Computed values

| crystal | space group | case | experiment | method | remark | theoretical energy band gap [eV] |
|---|---|---|---|---|---|---|
| Ti2ZrGeO8 | P2 | +1.5% [010] uniaxial strain | - | GLLB-SC | - | 4.9 |
| ordered Cd0.5Zn0.5Te | P3m1 | -3% [11-20] uniaxial strain | - | HSE06@PBE | - | 1.3 |
| Janus PtSSe | - | P3m1 ordering, 100% unlike pairs | - | r2SCAN | - | 0.0 |
| Si2GeSn | P3m1 | - | - | revPBE | - | 0.0 |
| Sb2SeTe2 | - | sheet | - | HSEsol | doubtful: the step to a band edge, which was taken from another method's bands, may not hold here | 1.2 |
| spinel cobalt rhodium oxide | - | (001) plane strained biaxially by -2% | - | PBEsol | doubtful: the gap is so narrow that the bands may be crossed or inverted | 0.1 |
| ReSTe | - | 2D form | - | RPBE | - | 0.0 |
| ordered Si0.875Ge0.125 | P-43m | - | - | GW (G₀W₀@PBE) | - | 0.9 |
| Ag4PbP10 | R3m | - | - | PBEsol | - | 0.0 |
| ordered Mg0.5Zn0.5O | P-6m2 | - | Mg0.5Zn0.5O (alloy, P63mc): band gap 4.5 eV (film) | HSE06@PBE | - | 3.0 |
| As2O3 | P-3m1 | - | As2O3 (monoclinic, P21/c): band gap 4.0 eV | HSE06@PBE | - | 1.8 |
| α-SnCN2H5I3 | Amm2 | - | - | HSE06@PBE | - | 1.3 |
| γ-titanium monoaluminide | - | +2.4% (100) biaxial strain, out-of-plane dimension fixed | unstrained TiAl (phase not stated): band gap 0 eV (metallic, no gap) | PBE | - | 0.0 |
| SnGe3Se3Te | Pm | +0.75% uniaxial strain along [010] | - | HSE06@PBE | - | 0.9 |
| rock-salt lithium hydride | - | (111) plane strained biaxially by -3% | - | HSE06@PBE | - | 3.9 |
| ordered Zr0.5Hf0.5O2 | I-4m2 | +3% (001) biaxial strain, out-of-plane dimension fixed | - | r2SCAN | - | 4.4 |
| Cu4Ag2Ni | I4mm | (001) plane strained biaxially by -1.5% | - | vdW-DF-C09 | - | 0.0 |
| InSc2N3 | P4/mmm | - | - | HSEsol | doubtful: the step to a band edge, which was taken from another method's bands, may not hold here | 1.2 |
| lanthanum orthoniobate | P-4m2 | - | LaNbO4 (monoclinic fergusonite, C2/c): band gap 4.35 eV (powder, UV-vis diffuse reflectance) | HSE06+D3(BJ) | - | 2.8 |
| PbSn2Si5 | Cmm2 | (001) plane strained biaxially by -2% | - | PBEsol | - | 0.0 |
| K5Cl3Br2 | Immm | - | - | HSE06@PBE | - | 5.8 |
| WTaIrPt | Pmm2 | at 8 GPa | - | PBEsol | - | 0.0 |
| Ga2InSb3 | Cmc2_1 | - | - | PBEsol | - | 0.0 |
| ordered In0.5Ga0.5N | Cm | -3% [001] uniaxial strain | In0.5Ga0.5N (alloy, wurtzite, P63mc): band gap 1.75 eV (film, 295 K, optical absorption) | HSE06@PBE | - | 1.5 |